Task: estimate the PET-OMat-S (machine-learned potential) result for CsEuTe2 [P63/mmc] (under uniaxial strain of -1.2% in the [0001] direction).
Answer: volume 43.0 Å³ per atom

Q: What does r2SCAN give for gallium(III) selenide (Ga2Se3) [P61] (-0.5% isotropic strain within the (10-10) plane)?
A: The volume is 25.2 Å³ per atom.
Experiment gives unstrained Ga2Se3 (Cc) a volume of 24.56 Å³/atom (diffraction).

Task: estimate the r²SCAN+D3(BJ) result for HfSeTe [C2].
Answer: volume 29.0 Å³ per atom

Task: estimate the PBEsol result for Ba2TiSnO6 [P4/mmm].
Answer: volume 13.3 Å³ per atom

Task: estimate the MACE-MPA-0 (machine-learned potential) result for CoPd3Ni [Cm].
Answer: volume 13.8 Å³ per atom

Q: What does SCAN give for tungsten carbide (WC) [P63/mmc]?
A: The volume is 10.4 Å³ per atom.
Measurements on WC (P-6m2) find a volume of 10.38 Å³/atom (diffraction).

Q: What does TM give for Ru2RhNiAl4 [P4mm]?
A: The volume is 12.9 Å³ per atom.

Task: estimate the PET-MAD-S 1.6 (machine-learned potential) result for TiMo3N4 [P2/m] (+4.5% isotropic strain within the (001) plane).
Answer: volume 10.5 Å³ per atom

Q: What does PBE0-1/3 give for Cs2LiCoF6 [P-3m1]?
A: The volume is 17.3 Å³ per atom.

Q: What does PBEsol give for Pd5Cu4 [I4/mmm] (-1% isotropic strain within the (100) plane)?
A: The volume is 13.1 Å³ per atom.

Q: What does rev-vdW-DF2 give for WTaTe4 [Cmm2]?
A: The volume is 26.4 Å³ per atom.

Task: estimate the SevenNet-0 (machine-learned potential) result for In3GaPAs3 [Cm].
Answer: volume 27.2 Å³ per atom